DFT results

According to DFT-PBEsol, the cobalt boride Co2B (space group I4/mcm) has a N(E) within ~0.4 eV of EF of 1.069 states/eV per atom, a spin polarization near the Fermi level of -47.60 % and a largest atomic spin magnetic moment of 0.928 Bohr magnetons. Experiment gives it an ordered moment of 0.764 μB (for Co, saturation magnetization).
At the DFT (LDA) level, La6PSb5 (space group C2/m) shows a N(E) within ~0.4 eV of EF of 0.207 states/eV per atom.
According to DFT-PBEsol, neutral antisite Zr on the Ti sublattice in ordered Hf0.25Zr0.25Ti0.5N (space group R-3m) (periodic cell with 32 atoms) has a N(E) within ~0.4 eV of EF of 0.363 states/eV per atom.
According to SCAN+rVV10, IrAgPtNiAl4 (space group Amm2) has a N(E) within ~0.4 eV of EF of 0.322 states/eV per atom.
At the r2SCAN+SOC level, the hafnium tungsten titanium carbide Hf2WTiC4 (space group R3m) shows a N(E) within ~0.4 eV of EF of 0.234 states/eV per atom.
At the AM05 level, ordered Sr0.5Ca0.5Co2B2 (space group F222) shows a N(E) within ~0.4 eV of EF of 0.327 states/eV per atom.
According to HSEsol, Pt on the Fe site (next to 3 Fe and 5 Si) in iron silicide Fe11Si5 (space group Pm-3m) (1 out of 22) has a N(E) within ~0.4 eV of EF of 0.365 states/eV per atom, a spin polarization near the Fermi level of -32.56 %, a total magnetization of the cell of 50.6 Bohr magnetons and a largest atomic spin magnetic moment of 3.018 Bohr magnetons.
At the WC level, WPt8 (space group I4/mmm) shows a N(E) within ~0.4 eV of EF of 0.838 states/eV per atom.
According to DFT-HSE06, neutral antisite Mo on the Ti sublattice (next to 3 Ge, 1 Mo and 2 Si) in Ti5Mo5Ge3Si3 (space group Cm) (periodic cell with 32 atoms) has a N(E) within ~0.4 eV of EF of 0.461 states/eV per atom.
At the DFT-r2SCAN level, the nickel platinum silicide Ni3PtSi4 (space group Pm) shows a N(E) within ~0.4 eV of EF of 0.269 states/eV per atom, a polycrystalline shear modulus in the Voigt-Reuss-Hill approximation of 90.48 GPa, a Young's modulus E in the Hill approximation of 233.1 GPa, a mixing enthalpy with respect to Pnma NiSi and Pnma PtSi of 4.365 meV atom⁻¹, a νH of 0.288 and a polycrystalline longitudinal sound velocity of 6.207 km s⁻¹.
At the DFT-PBEsol level, neutral antisite Pd on the Mg sublattice in strontium magnesium palladium silicide SrMgPdSi2 (space group I-4m2) (periodic cell with 25 atoms) shows a N(E) within ~0.4 eV of EF of 0.408 states/eV per atom.
At the r2SCAN+rVV10 level, ordered Ta0.5Nb0.5Ru2Co (space group Pmm2) shows a N(E) within ~0.4 eV of EF of 1.026 states/eV per atom.
At the DFT (LDA) level, Ni on the Fe site in CuAl2-type FeGe2 (1 out of 8) shows a N(E) within ~0.4 eV of EF of 0.517 states/eV per atom, a spin polarization near the Fermi level of -17.89 %, a total magnetization of the cell of 8.208 Bohr magnetons and a largest atomic spin magnetic moment of 1.742 Bohr magnetons.
According to r2SCAN+D3(BJ), Cl on the S site (site 4 of 4) in tantalum tungsten sulfide TaW3S8 (space group Imm2) (1 out of 16) has a N(E) within ~0.4 eV of EF of 0.156 states/eV per atom.
At the DFT-r2SCAN level, Sc10Ge4N3 (space group I4/mmm) shows a N(E) within ~0.4 eV of EF of 0.585 states/eV per atom.
At the r2SCAN+rVV10 level, a neutral Zn vacancy defect in Fe2ZnAl intermetallic (space group P4/mmm) (periodic cell with 32 atoms) shows a N(E) within ~0.4 eV of EF of 0.536 states/eV per atom, a spin polarization near the Fermi level of -42.33 % and a largest atomic spin magnetic moment of 2.660 Bohr magnetons.
According to DFT-r2SCAN, Si on the Zn site (12-fold site) in zirconium zinc nitride Zr3Zn3N (space group Fd-3m) (1 out of 12) has a N(E) within ~0.4 eV of EF of 0.581 states/eV per atom.
According to DFT-HSE06, Br on the Cl site (site 4 of 4) in W2NCl8 (space group P-1) (1 out of 24) has a N(E) within ~0.4 eV of EF of 0.259 states/eV per atom.
At the DFT-r2SCAN level, the niobium palladium silicide NbPdSi (space group Pnma) shows a N(E) within ~0.4 eV of EF of 0.532 states/eV per atom.
According to DFT-HSE06, the hafnium aluminum carbide Hf4AlC3 (space group P63/mmc) has a N(E) within ~0.4 eV of EF of 0.168 states/eV per atom, a polycrystalline shear modulus in the Voigt-Reuss-Hill approximation of 148.8 GPa, a Young's modulus E in the Hill approximation of 349.5 GPa, an elastic stiffness constant C11 of 401.9 GPa, an elastic stiffness constant C12 of 80.85 GPa and an elastic stiffness constant C13 of 79.36 GPa.
According to rMS-RPBEl, a neutral Ti vacancy in Ti2Pt2Pd (space group P4/mbm) (30-atom cell) has a N(E) within ~0.4 eV of EF of 0.653 states/eV per atom.
At the TM level, Cl on the O site in infinite-layer CaCuO2 (1 out of 16) shows a N(E) within ~0.4 eV of EF of 0.166 states/eV per atom.
At the DFT-PBEsol level, Au substituting for Pd in PdSn4 (space group C2/m) (1 in 6) shows a N(E) within ~0.4 eV of EF of 0.449 states/eV per atom.
At the r2SCAN+SOC level, TiS (space group P63/mmc) shows a N(E) within ~0.4 eV of EF of 0.608 states/eV per atom.
According to DFT-r2SCAN, a neutral O interstitial in CoCu2Al4 (space group R-3m) (28-atom cell) has a N(E) within ~0.4 eV of EF of 0.388 states/eV per atom, a spin polarization near the Fermi level of -23.73 %, a total magnetization of the cell of 3.676 Bohr magnetons and a largest atomic spin magnetic moment of 1.048 Bohr magnetons.
According to SOGGA11, substitutional Pd in W (space group Im-3m) (1 out of 32) has a N(E) within ~0.4 eV of EF of 0.529 states/eV per atom.
At the r2SCAN+SOC level, As on the N site (site 2 of 5) in ordered Hf0.6Zr0.2Ti0.2N (space group R3m) (1 out of 20) shows a N(E) within ~0.4 eV of EF of 0.324 states/eV per atom.
According to DFT-r2SCAN, Ge on the P site in ordered AlP0.5As0.5 (space group C2/m) (1 out of 12) has a N(E) within ~0.4 eV of EF of 0.212 states/eV per atom.
At the HSE12s level, Nb2MoCu intermetallic (space group P4/mmm) shows a N(E) within ~0.4 eV of EF of 0.628 states/eV per atom.
According to DFT-PBEsol, a neutral Mo vacancy defect (site 1 of 3) in TaMo3Se4Te4 (space group Cm) (periodic cell with 24 atoms) has a N(E) within ~0.4 eV of EF of 0.514 states/eV per atom.
At the DFT-PBEsol level, neutral antisite As on the Cu sublattice in hafnium copper arsenide Hf2CuAs4 (space group P-4m2) (periodic cell with 28 atoms) shows a N(E) within ~0.4 eV of EF of 0.351 states/eV per atom.
According to DFT-PBEsol, Fe3NiGa12 intermetallic (space group Amm2) has a N(E) within ~0.4 eV of EF of 0.344 states/eV per atom, a spin polarization near the Fermi level of 4.22 %, a largest atomic spin magnetic moment of 0.418 Bohr magnetons and a mixing enthalpy with respect to P42/mnm NiGa3 and P42/mnm FeGa3 of -0.219 meV atom⁻¹.